Calculated properties

Compound	Symmetry	Case	Theory	Remark	Result	measured
Ge$_{3}$Si$_{5}$	P3m1	Al dopant on a Ge site (site 3 of 3), 1/12 substitution	revPBE	-	calculated largest energy gap near the Fermi level 0.314 eV; calculated energy of the lowest unoccupied state relative to the highest occupied state 0.000 eV	-
LiBO2	P21/c	N substituting for O (4-fold site), 1 in 16	DFT-LDA	-	calculated largest energy gap near the Fermi level 3.553 eV; calculated energy of the lowest unoccupied state relative to the highest occupied state 0.911 eV	undoped LiBO2 (P21/c): optical gap 7.56 eV (vacuum-UV transmission cutoff)
CuAu-ordered GaAlN$_{2}$	-	P dopant on a N site, 1/16 substitution	HSE06@PBE	-	calculated largest energy gap near the Fermi level 2.852 eV; calculated energy of the lowest unoccupied state relative to the highest occupied state 2.852 eV	-
CuPt-ordered InGaP2	R3m	Si substituting for P (next to 3 Ga and 1 In), 1 in 14	MS2	-	calculated largest energy gap near the Fermi level 1.139 eV; calculated energy of the lowest unoccupied state relative to the highest occupied state 0.000 eV	undoped Ga0.5In0.5P (CuPt-ordered, R3m): band gap 1.85 eV (298 K, ordered alloy, smallest gap observed)
Zn$_{4}$SO$_{3}$	P$\bar{4}$3m	-	HSE06@PBE	-	calculated largest energy gap near the Fermi level 1.824 eV; calculated energy of the lowest unoccupied state relative to the highest occupied state 1.824 eV	-
Zn6S5Se	P3m1	As substituting for S (site 5 of 5), 1 in 20	HSEsol	doubtful: a missing or small moment may come from starting with too little spin, or none	calculated largest energy gap near the Fermi level 2.377 eV; net magnetic moment of the simulation cell (spin only) 0.000 μB; maximum site-projected spin moment 0.000 μB	-
CsGaS$_{2}$-mC16	-	neutral missing Cs atom, 32-atom supercell	GGA-PBE	-	calculated largest energy gap near the Fermi level 3.110 eV; calculated energy of the lowest unoccupied state relative to the highest occupied state 0.000 eV	-
Pb3ZrTi2O9	Cm	F substituting for O (site 3 of 6), 1 in 18	DFT-LDA	-	calculated largest energy gap near the Fermi level 2.283 eV; calculated energy of the lowest unoccupied state relative to the highest occupied state 0.000 eV	-
Al4P3As	P-4m2	neutral P-on-Al antisite (next to 4 P), under +1.5% of biaxial strain in the (001) plane, 32-atom cell	HSE03	doubtful	calculated largest energy gap near the Fermi level 0.744 eV; net magnetic moment of the simulation cell (spin only) 0.000 μB	-
InGa$_{5}$P$_{6}$	P1	-	HSE	-	calculated largest energy gap near the Fermi level 1.908 eV; calculated energy of the lowest unoccupied state relative to the highest occupied state 1.908 eV	-
TaNbO$_{5}$	P1	Ti dopant on a Ta site (site 3 of 3), 1/6 substitution	r²SCAN+D3(BJ)-ATM	-	calculated largest energy gap near the Fermi level 3.061 eV; calculated energy of the lowest unoccupied state relative to the highest occupied state 0.000 eV	-
Mo2Se3Te	P3m1	-	DFT-LDA	-	calculated largest energy gap near the Fermi level 0.656 eV; calculated energy of the lowest unoccupied state relative to the highest occupied state 0.656 eV	Mo2Se3Te (alloy, P63/mmc): optical gap 1.42 eV (1 layer, photoluminescence peak)
Sb$_{4}$SSe$_{3}$Te$_{2}$	P1	neutral missing Se atom (site 3 of 3), 30-atom supercell	r²SCAN+rVV10	-	calculated largest energy gap near the Fermi level 0.641 eV; calculated energy of the lowest unoccupied state relative to the highest occupied state 0.641 eV	-
GeSi$_{2}$N$_{4}$	P2$_{1}$/m	C dopant on a N site (site 2 of 4), 1/16 substitution	HSE06@PBE	-	calculated largest energy gap near the Fermi level 2.889 eV; calculated energy of the lowest unoccupied state relative to the highest occupied state 2.020 eV; net magnetic moment of the simulation cell (spin only) 1 μB; maximum site-projected spin moment 0.222 μB	-
Ga$_{4}$TeSe$_{2}$S	P3m1	Sb dopant on a Se site (site 1 of 2), 1/8 substitution	r²SCAN+D3(BJ)	doubtful	calculated largest energy gap near the Fermi level 0.771 eV	-
GeSb2Te4	-	sheet	rSCAN	-	calculated largest energy gap near the Fermi level 0.492 eV; calculated energy of the lowest unoccupied state relative to the highest occupied state 0.492 eV	-
TiO$_{2}$	Pnma	neutral missing O atom (3-fold site), 24-atom supercell	GGA-PBE	-	calculated largest energy gap near the Fermi level 2.568 eV; calculated energy of the lowest unoccupied state relative to the highest occupied state 0.201 eV	undoped TiO2 (phase not stated): band gap 3.0 eV (bulk)
M'-YTaO$_{4}$	-	neutral missing O atom (4-fold site), 24-atom supercell	HSE06@PBE	-	calculated largest energy gap near the Fermi level 3.135 eV; calculated energy of the lowest unoccupied state relative to the highest occupied state 2.135 eV	YTaO4 (P2/c): optical gap 5.1 eV (at an unstated temperature, from absorption and luminescence, on a powder)
wurtzite SiGe	P63mc	neutral Si-on-Ge antisite, 36-atom cell	r²SCAN	-	calculated largest energy gap near the Fermi level 0.657 eV; calculated energy of the lowest unoccupied state relative to the highest occupied state 0.657 eV	Si0.5Ge0.5 (alloy, amorphous): optical gap 1.45 eV (film, hydrogenated a-Si,Ge:H, about 50 at.% Ge, glow discharge, Tauc plot)
ZrSiC$_{2}$	R3m	-	WC	-	calculated largest energy gap near the Fermi level 1.093 eV; calculated energy of the lowest unoccupied state relative to the highest occupied state 1.093 eV	-
Ba$_{3}$HfTi$_{2}$O$_{9}$	Cmm2	P dopant on an O site (next to 2 Hf), 1/18 substitution	HSE06+D3(BJ)-ATM	-	calculated largest energy gap near the Fermi level 1.335 eV; calculated energy of the lowest unoccupied state relative to the highest occupied state 1.304 eV; net magnetic moment of the simulation cell (spin only) 1 μB; maximum site-projected spin moment 0.412 μB	-
GeSi$_{3}$O$_{8}$	Immm	Fe dopant on a Si site (site 2 of 2), 1/9 substitution	GGA-PBE	-	calculated largest energy gap near the Fermi level 0.615 eV; calculated energy of the lowest unoccupied state relative to the highest occupied state 0.615 eV	-
SnSi$_{4}$C$_{5}$	R3m	Ge dopant on a Si site (site 4 of 4), 1/28 substitution	HSE06@PBE	-	calculated largest energy gap near the Fermi level 1.880 eV; calculated energy of the lowest unoccupied state relative to the highest occupied state 1.880 eV	-
MgZn$_{2}$O$_{3}$	I$\bar{4}$m2	Al dopant on a Mg site, doped at 1 in 5, biaxially strained by -2.4% in the (001) plane	GGA-PBEsol	-	calculated largest energy gap near the Fermi level 1.270 eV; calculated energy of the lowest unoccupied state relative to the highest occupied state 0.000 eV	MgZn2O3 (alloy, P63mc): band gap 3.99 eV (film, optical transmission)
beta-BiI	-	-	r²SCAN+D3(BJ)	-	calculated largest energy gap near the Fermi level 0.991 eV; calculated energy of the lowest unoccupied state relative to the highest occupied state 0.991 eV	band gap 0.09 eV (ARPES)
WS$_{2}$	P6$_{3}$/mmc	-	PBE0	-	calculated largest energy gap near the Fermi level 2.118 eV; calculated energy of the lowest unoccupied state relative to the highest occupied state 2.118 eV	band gap 1.35 eV (indirect, bulk)
PbSiC$_{2}$	R3m	Sb dopant on a Pb site, -1% biaxial strain in the (0001) plane (indexed on the ordered cell), 1 in 7	GGA-PBE	-	calculated largest energy gap near the Fermi level 0.571 eV; calculated energy of the lowest unoccupied state relative to the highest occupied state 0.000 eV	-
Ag$_{5}$HgSbO$_{6}$	P$\bar{3}$1c	neutral Sb-on-Ag antisite defect (3-fold site), 26-atom supercell	r²SCANh	-	calculated largest energy gap near the Fermi level 0.583 eV; calculated energy of the lowest unoccupied state relative to the highest occupied state 0.131 eV	-
ScBi2SbTe6	Cm	neutral Bi-on-Te antisite (site 1 of 6), 30-atom cell	r²SCAN0	-	calculated largest energy gap near the Fermi level 0.504 eV; calculated energy of the lowest unoccupied state relative to the highest occupied state 0.000 eV	-
GeSi$_{5}$N$_{8}$	I$\bar{4}$	neutral missing N atom (next to 1 Ge and 2 Si), 28-atom supercell	HSE06@PBE	-	calculated largest energy gap near the Fermi level 1.726 eV; calculated energy of the lowest unoccupied state relative to the highest occupied state 1.021 eV; net magnetic moment of the simulation cell (spin only) 0.999 μB; maximum site-projected spin moment 0.164 μB	-
YScSi$_{2}$O$_{7}$	C2	Fe dopant on a Si site, 1/6 substitution	PBE0	doubtful	calculated largest energy gap near the Fermi level 3.045 eV	-
Sc$_{4}$In$_{3}$N$_{7}$	P$\bar{1}$	O dopant on a N site (next to 3 In and 3 Sc), 1/14 substitution	GGA-PBEsol	-	calculated largest energy gap near the Fermi level 1.387 eV; calculated energy of the lowest unoccupied state relative to the highest occupied state 0.000 eV	-